DFT results

At the PBEsol level, monoclinic TiIrSi2 in P2_1/m shows a volume of 14.0 Å³ per atom.
According to PBEsol, Ge2Si in C2/c has a volume of 21.9 Å³ per atom.
According to EAM (force field), L10 CoNi in P4/mmm has a volume of 12.0 Å³ per atom.
At the r2SCAN level, tetragonal Ta8BC3 in P422 shows a volume of 13.1 Å³ per atom.
According to PBE, orthorhombic Zr2PbSi in Pmn2_1 has a volume of 21.5 Å³ per atom.
According to CHGNet 0.3.0+D3(BJ) (machine-learned potential), TiPtSi in Pnma has a volume of 14.4 Å³ per atom.
According to PBE+D3(BJ), BiGaTa2Se8 in P2 has a volume of 24.5 Å³ per atom.
At the PBE+D3(BJ) level, monoclinic WTeS in C2/m shows a volume of 21.1 Å³ per atom.
According to r2SCAN, SnGe2CSi8 in P1 has a volume of 19.5 Å³ per atom.
At the PET-MAD-S 1.6 (machine-learned potential) level, orthorhombic Ge2SiC in Pmn2_1 (remark: doubtful: it relaxed to a cell whose proportions differ from the given one's by over 8%) shows a volume of 15.3 Å³ per atom.
At the MACE-MPA-0 (machine-learned potential) level, Au in Fm-3m shows a volume of 18.1 Å³ per atom. In the lab, Au (Fm-3m) shows a volume of 16.88 Å³/atom (293 K, diffraction).
At the MEAM (force field) level, CsCl-type AlCo shows a volume of 11.7 Å³ per atom.
According to MACE-MPA-0+D3(BJ) (machine-learned potential), monoclinic PbGeAs2 in Cm has a volume of 25.4 Å³ per atom.
At the PET-OMAD-S (machine-learned potential) level, monoclinic ordered Ga0.5Al0.5Sb0.75As0.25 in Pm shows a volume of 27.2 Å³ per atom.
According to PBEsol, tetragonal RbFe2As2 in I4/mmm has a volume of 19.9 Å³ per atom.
According to PBE+D3(BJ), monoclinic HfVS4 in P2/m has a volume of 18.9 Å³ per atom.
According to PBE, B19 MoPt has a volume of 15.4 Å³ per atom.
At the PBE+D3(BJ) level, triclinic ordered Sb2Se0.5Te2.5 in P-1 shows a volume of 30.6 Å³ per atom.
At the PBE+D3(BJ) level, alpha-MgCl2 in R-3m shows a volume of 22.1 Å³ per atom. In the lab, it shows a volume of 21.88 Å³/atom (diffraction).
At the r2SCAN level, hexagonal HfReSi in P-62m shows a volume of 15.6 Å³ per atom.
According to r2SCAN, orthorhombic TiMo2Co2Si3 in Cmcm has a volume of 13.0 Å³ per atom.
According to PET-MAD-S 1.6 (machine-learned potential), TlInS2-II has a volume of 24.3 Å³ per atom. As measured, TlInS2 (R-3m) has a volume of 23.39 Å³/atom (diffraction).
At the MACE-MPA-0 (machine-learned potential) level, orthorhombic InGaAlAsSb2 in C222 shows a volume of 23.9 Å³ per atom.
According to PET-OMat-S (machine-learned potential), orthorhombic CoFe in Cmmm has a volume of 11.4 Å³ per atom. Measurements on CoFe (Pm-3m) find a volume of 11.66 Å³/atom (diffraction).